Computed values

Q: What does HSE06+D3 give for ordered W0.5Mo0.5Se2 (space group #187) (P-6m2 order with 0% unlike pairs)?
A: The computed bandgap energy is 1.50 eV.
Experiment gives W0.5Mo0.5Se2 (monolayer, P63/mmc) an optical gap of 1.57 eV (monolayer, 300 K, photoluminescence).

Task: estimate the SCAN0 result for KCuGaF6 (space group #5).
Answer: computed bandgap energy 6.58 eV